Calculations on CsCl-type YAu with r2SCAN yield a resistivity ρ at 300 K of 26.3 uOhm cm. With PBEsol, we obtain for ε-dititanium nitride (+1.2% equibiaxial strain in (001)) a resistivity ρ at 300 K of 23.3 uOhm cm. Calculations on B2 RuAl (space group Pm-3m) with r2SCAN yield a resistivity ρ at 300 K of 6.9 uOhm cm. When it is measured, the resistivity is 14.3 μΩ cm (polycrystal, 300 K, van der Pauw). Calculations on ordered W0.25Mo0.75 (space group P2/m, no. 10) with PBEsol yield a resistivity ρ at 300 K of 5.4 uOhm cm. With PBEsol, we obtain for indium monotelluride (InTe) (space group Fm-3m, no. 225) (-1% equibiaxial strain in (111)) a resistivity ρ at 300 K of 17.3 uOhm cm. With PBEsol, we obtain for Ge4 V1 W1 (space group P4/mmm, no. 123) a resistivity ρ at 300 K of 20.3 uOhm cm. Calculations on Al2 Ni1 Rh1 (space group P4/mmm, no. 123) with r2SCAN yield a resistivity ρ at 300 K of 9.4 uOhm cm. With PBEsol, we obtain for ordered Hf0.25Zr0.25Ti0.5N (space group I-4m2, no. 119) a resistivity ρ at 300 K of 20.8 uOhm cm. With PBEsol, we obtain for lanthanum nickel borocarbide (LaNi2B2C) (space group I4/mmm, no. 139) a resistivity ρ at 300 K of 14.8 uOhm cm. With r2SCAN, we obtain for beryllium (Be) (space group P63/mmc, no. 194) (+1.2% uniaxial deformation along [0001]) (remark: doubtful) a resistivity ρ at 300 K of 3.3 uOhm cm. Experimentally, unstrained Be (hexagonal, P63/mmc) has a resistivity of 4 μΩ cm. With PBEsol, we obtain for C1 Mo1 N1 Ta1 (space group P3m1, no. 156) a resistivity ρ at 300 K of 24.5 uOhm cm. Calculations on AuGa2 (space group Fm-3m) with PBEsol (remark: doubtful) yield a resistivity ρ at 300 K of 9.7 uOhm cm. When it is measured, the resistivity is 13 μΩ cm (295 K, quoted from Jan et al.).